DFT results

Q: What does r2SCAN+D3 give for BaMn2P2 [#139]?
A: The a is 4.010 Å and the unit-cell edge length c is 12.969 Å.
In the lab, it shows a = 4.037, c = 13.061 Å.

Task: estimate the RPBE result for CeNi2Al3 [#191].
Answer: v_L 5.92 km s⁻¹, shear-wave speed 3.50 km s⁻¹ and Debye temperature 451 K

Q: What does SCAN give for β-HfB2O5?
A: The elastic stiffness c33 is 473 GPa, the elastic stiffness c44 is 164 GPa and the elastic stiffness c66 is 141 GPa.

Task: estimate the r2SCAN0 result for LiBH4 [Pnma].
Answer: E_form -0.39 eV atom⁻¹
Experimentally, it has a formation enthalpy of -190 kJ/mol (at 298 K, by solution calorimetry).

Q: What does r2SCAN+D4 give for MnSn2 [#140] (remark: in its own antiferromagnetic order)?
A: The total magnetic moment per atom is 0.00 Bohr magnetons per atom.

Q: What does r2SCANh give for Ti3SiC2 MAX phase?
A: The G (polycrystalline average) is 155 GPa, the isotropic Young's modulus is 371 GPa, the polycrystalline Poisson's ratio ν is 0.193, the elastic stiffness c11 is 398 GPa, the elastic stiffness c12 is 95.4 GPa and the elastic stiffness c13 is 108 GPa.
Experimentally, it has a shear modulus of 142 GPa (polycrystal), a Young's modulus of 322 GPa and a Poisson's ratio of 0.192 (polycrystal, 298 K, resonant ultrasound spectroscopy).

Task: estimate the G₀W₀@HSE06 result for K2ZnSn2Se6 [#130] (at the r2SCAN+rVV10 geometry).
Answer: calculated energy band gap 3.27 eV
Experimentally, K2ZnSn2Se6 (tetragonal) has a band gap of 1.71 eV.

Task: estimate the PBEsol result for ZnB12O14(OH)10 [#14].
Answer: V/N 8.9 A^3/atom
Experimentally, it has a volume of 8.94 Å³/atom (296 K, diffraction).

Q: What does HLE17 give for CaI2 [#164] (at the r2SCAN+rVV10 geometry)?
A: The calculated smallest direct gap is 4.69 eV.

Q: What does r2SCAN+D4 give for zinc-blende InP [F-43m]?
A: The G (polycrystalline average) is 34.4 GPa, the isotropic Young's modulus is 88.8 GPa, the polycrystalline Poisson's ratio ν is 0.289, the elastic stiffness c11 is 99.8 GPa, the elastic stiffness c12 is 55.5 GPa and the elastic stiffness c13 is 55.5 GPa.
In experiments on it, the shear modulus is 36.5 GPa (zincblende, isotropic polycrystal average), the Young's modulus is 89 GPa, the Poisson's ratio is 0.36, the C11 is 102.2 GPa (zinc blende, 300 K) and the C12 is 57.6 GPa (cubic ZnS structure).

Task: estimate the rev-vdW-DF2 result for zinc-blende BP [F-43m].
Answer: a 4.542 Å
When it is measured, a = 4.538 Å (sphalerite, 298 K, low-temperature form).

Q: What does vdW-DF3-opt2 give for rock-salt ThS?
A: The E_form is -1.96 eV atom⁻¹.
In the lab, it shows a formation enthalpy of -94.5 kcal/mol (single crystal, 298 K).

Task: estimate the r2SCAN result for hcp Ru [P63/mmc].
Answer: v_L 7.05 km s⁻¹, shear-wave speed 4.10 km s⁻¹ and Debye temperature 568 K
Experimentally, it has a longitudinal speed of sound of 6530 m/s, a transverse speed of sound of 3740 m/s (hcp) and a Debye temperature of 600 K (0 K).

Q: What does PBE give for Fe2MnSi [Fm-3m] (remark: in its own antiferromagnetic order)?
A: The total magnetic moment per atom is 0.00 Bohr magnetons per atom.
In experiments on it, the saturation moment per atom is 0.6 μB (L2_1, 5 K, bulk, prepared at 900 C).

Task: estimate the G₀W₀@HSE06 result for BaMn2As2 [#139] (r2SCAN-optimized structure).
Answer: calculated energy band gap 1.05 eV
As measured, it has a band gap of 0.86 eV (single crystal, infrared transmission).

Task: estimate the HSEsol result for CsTmCdTe3 [#63] (remark: 4f levels left out).
Answer: calculated smallest direct gap 2.18 eV
Measurements on CsTmCdTe3 (Cmcm) find a band gap of 2.01 eV (orthorhombic).